DFT results

| compound | symmetry | case | theory | remark | result | measured |
|---|---|---|---|---|---|---|
| ZrNCl | R-3m | sheet, 1 layer | r2SCAN+rVV10 | - | mean electron effective mass 0.54 electron masses | - |
| SnGe | R-3m | Ga substituting for Sn, 1 in 14 | r²SCAN | doubtful: it includes the strain energy of another functional's geometry | substitution energy -0.28 eV | - |
| Co2 Ni1 Si6 | P-3m1, No. 164 | - | GGA-PBEsol | - | density of states within about 0.4 eV of the Fermi level 0.246 states/eV per atom | - |
| Ga1 In1 Sb2(010) slab | Cm, No. 8 | 11.6 Å film | GGA-PBE | - | mean distance to the nearest neighbour 2.918 Å; distance between the film's outermost nuclei 9.755 Å; shortest distance between two atoms 2.840 Å | - |
| Cd3ZnSeTe3 | R3m | Sb substituting for Te (next to 1 Cd and 3 Zn), 1 in 12 | GGA-PBEsol | - | calculated widest gap near the Fermi level 0.352 eV; calculated gap between filled and empty levels 0.000 eV | - |
| Mo1 Se1 Te3 W1 | Imm2, No. 44 | - | SCAN | - | mean electron effective mass 0.63 electron masses | - |
| Al1 B2 N6 Sc3 | Cm, No. 8 | - | WC | doubtful: it includes the strain energy of another functional's geometry | formation energy -1.41 eV per atom | - |
| O1 S1 Ti2(010) slab | Imm2, No. 44 | 6.1 Å film | GGA-PBEsol | - | mean distance to the nearest neighbour 2.083 Å; distance between the film's outermost nuclei 4.487 Å; shortest distance between two atoms 1.963 Å | - |
| silica (SiO2) | Pna21, No. 33 | (010) face, 10.7 Å film | DFT-LDA | doubtful: it includes the strain energy of another functional's geometry | surface energy 2.07 J/m² | SiO2 (amorphous): mean surface energy 0.26 J/m² (296 K, total surface energy, anhydrous, heat of solution) |
| Ca2 Ge1 Sn1 | Amm2, No. 38 | - | r²SCAN | - | volume 27.6 Å³ per atom | - |
| C1 N1 Ti2 | Amm2, No. 38 | neutral point defect V(N) (site 3 of 3), 24-atom cell, from the pure elements | MACE-MPA-0 (machine-learned potential) | - | formation energy 3.08 eV | - |
| CdHgZn2S4 | R3m | Se substituting for S (next to 3 Hg and 1 Zn), 1 in 16 | GGA-PBEsol | - | lattice constant a 3.959 Å; lattice constant c 39.37 Å; mean distance from the doped site to its 4 nearest neighbours 2.549 Å; change in volume per atom 0.890 % | - |
| AgVOSe | Pmm2 | - | HSE | - | largest spin moment on one atom 1.894 μB | - |
| Ge1 O8 Si3 | Cmmm, No. 65 | neutral point defect Ge(Si) (site 1 of 2), 48-atom cell | HSE | - | calculated widest gap near the Fermi level 5.504 eV; calculated gap between filled and empty levels 5.504 eV | - |
| Al1 Cu1 Ni1(100) slab | I4mm, No. 107 | 5.9 Å film | GGA-PBEsol | - | work function 4.39 eV | - |
| scheelite-type zirconium germanate | - | - | DFT-LDA | - | calculated band gap 3.95 eV | - |
| Se1 Sn3 Te2(10-10) slab | P-3m1, No. 164 | 3.8 Å film | GGA-PBEsol | - | mean distance to the nearest neighbour 2.857 Å; distance between the film's outermost nuclei 2.082 Å; shortest distance between two atoms 2.810 Å | - |
| Al4 Ga1 P5(11-20) slab | R3m, No. 160 | 5.8 Å film | GGA-PBEsol | - | electron affinity 5.23 eV | - |
| orthorhombic OsB2 | Pmmn | neutral Os vacancy, 24-atom cell, B-rich | PET-OMAD-S (machine-learned potential) | - | formation energy 2.40 eV | - |
| C3 Ge1 Si3 Sn1 | P3m1, No. 156 | neutral point defect V(Si) (next to 4 C), 32-atom cell, from the pure elements | PBE+D3(BJ) | doubtful: it includes the strain energy of another functional's geometry | formation energy 4.11 eV | - |
| 3R-molybdenum ditelluride | - | two-dimensional crystal, 2 layers | DFT-LDA | doubtful | electron affinity 3.33 eV | MoTe2 (P63/mmc): electron affinity 4.14 eV (film, 5.6 nm, UPS valence edge combined with the Tauc gap) |
| ZrTiN2 | Cmmm | Sn substituting for Ti (site 2 of 2), 25% Sn | r²SCAN | - | density of states within about 0.4 eV of the Fermi level 0.320 states/eV per atom | - |
| γ-TiCu(100) slab | - | 7.8 Å film | RPBE | - | density of states within about 0.2 eV of the Fermi level 1.031 states/eV per atom | - |
| vulcanite (copper monotelluride) | Pmmn, No. 59 | two-dimensional crystal, 3 layers | PBE+D3(BJ) | - | cleavage energy 0.58 J/m² | - |
| As1 Ge2 Mg2 P3 | C2, No. 5 | - | SevenNet-0 (machine-learned potential) | - | volume 23.3 Å³ per atom | - |
| Ni1 Te2 Zn1(10-10) slab | P-3m1, No. 164 | 11.0 Å film | GGA-PBEsol | - | mean distance to the nearest neighbour 2.618 Å; distance between the film's outermost nuclei 9.791 Å; shortest distance between two atoms 2.585 Å | - |
| face-centered cubic iridium | - | - | PW91 | - | volume 14.6 Å³ per atom | volume 14.15 Å³/atom (diffraction) |
| S3 Te5 W4 | Cm, No. 8 | - | SCAN | doubtful: it includes the strain energy of another functional's geometry | formation energy -0.27 eV per atom | - |
| Zr8S12TeSe3 | - | sheet | GGA-PBEsol | - | electron affinity 5.31 eV | - |
| Pb5S3Se2 | C2/m | neutral Se vacancy, 30-atom cell, from the pure elements | DFT-LDA | doubtful: it includes the strain energy of another functional's geometry | formation energy 2.55 eV | - |
| rhombohedral molybdenum disulphide | - | two-dimensional crystal, 3 layers | HSE06@PBE | doubtful | electron affinity 3.98 eV | MoS2 (P63/mmc): electron affinity 4 eV |
| Cd1 Hg1 S2(11-20) slab | P3m1, No. 156 | 6.2 Å film | PW91 | - | calculated smallest direct gap 1.782 eV | - |